Computed values

Within optB86b-vdW, cubic RbFeF3 (remark: not the ground state) is found to have a largest spin moment on one atom of 3.547 μB. Experimentally, it has an ordered moment of 4.3 μB (perovskite, for Fe, neutron diffraction).
RuNbO4 (space group Cmmm) (+1.6% uniaxial strain along [100], other dimensions held) was studied in HSEsol, where its largest spin moment on one atom equals 0.734 μB.
Within DFT (PBEsol), BaFeSnTe4 (space group I-4) is found to have a largest spin moment on one atom of 3.202 μB.
Within DFT (PBE), Ba2MnPAs (space group Cmc2_1) is found to have a largest spin moment on one atom of 3.960 μB.
Within revPBE, MgCr2O4 (space group I41/amd) is found to have a largest spin moment on one atom of 2.380 μB. When MgCr2O4 (I41/amd) is measured, the ordered moment is 1.63 μB (for Cr, neutron powder diffraction).
Within rev-vdW-DF2, ordered MnSe0.25Te0.75 (space group P4mm) is found to have a largest spin moment on one atom of 3.568 μB.
Cr2V2O7 (space group Ima2) was studied in PBE+U, where its largest spin moment on one atom equals 3.710 μB.
Within DFT (PBE), PbV2P4O14 (space group P-1) is found to have a largest spin moment on one atom of 1.868 μB.
Li3Fe4ZnO8 (space group P-1) was studied in PBE+U, where its largest spin moment on one atom equals 4.270 μB.
Within DFT (PBEsol), FeCoSi2 (space group P2_1) is found to have a largest spin moment on one atom of 0.667 μB.
Within DFT (PBE), EuGa4 (space group I4/mmm) (+4.5% biaxial strain in the (001) plane) is found to have a largest spin moment on one atom of 6.567 μB, an energy relative to the unstrained cell of 17.90 meV/atom and a mean in-plane stress, positive in tension of 2.933 GPa.
Within DFT (PBE), ZnV2Se4 (space group Fd-3m) is found to have a largest spin moment on one atom of 1.924 μB.
Within PBE+U, BiMnPtO5 (space group P-1) is found to have a largest spin moment on one atom of 3.920 μB.
Within HSEsol, EuSrO2 (space group P2/m) (+3.6% uniaxial strain along [001]) is found to have a largest spin moment on one atom of 6.766 μB.
Within r²SCAN+rVV10, Ba3FeN3 (space group P6_3/m) (-4.5% biaxial strain in the (0001) plane) is found to have a largest spin moment on one atom of 1.706 μB.
Within WC, cubic lanthanum ferrite (space group Pm-3m) (at 4 GPa) (remark: doubtful) is found to have a largest spin moment on one atom of 2.380 μB. Measurements on LaFeO3 (orthorhombic perovskite, Pnma) at ambient pressure find an ordered moment of 4.6 μB (for Fe).
Within DFT (PBE), Co2Pd3As (space group C2/m) is found to have a largest spin moment on one atom of 1.550 μB.
rubidium hexafluoromanganate(IV) (space group Fm-3m) was studied in optB88-vdW+U, where its largest spin moment on one atom equals 2.904 μB.
Within DFT (PBEsol), GdAuIn (space group P-62m) (+4.5% shear strain between [11-20] and [0001]) is found to have a largest spin moment on one atom of 6.960 μB.
Sr2CoWS6 (space group Fm-3m) (at 8 GPa) was studied in revTPSS, where its largest spin moment on one atom equals 0.885 μB.
Within DFT (PBE), AgCrSeTe (space group R3m) (+3% biaxial strain in the (0001) plane, other dimensions held) is found to have a largest spin moment on one atom of 2.831 μB.
Sc2Os2O7 (space group Fd-3m) was studied in HSE06 hybrid DFT, where its largest spin moment on one atom equals 1.710 μB.
Within DFT (PBEsol), cubic potassium hexachlororhenate is found to have a largest spin moment on one atom of 2.134 μB. When K2ReCl6 (Fm-3m) is measured, the ordered moment is 2.6 μB (for Re, 4.2 K).
AgHgFeF6 (space group P-31c) was studied in r2SCAN meta-GGA, where its largest spin moment on one atom equals 4.260 μB.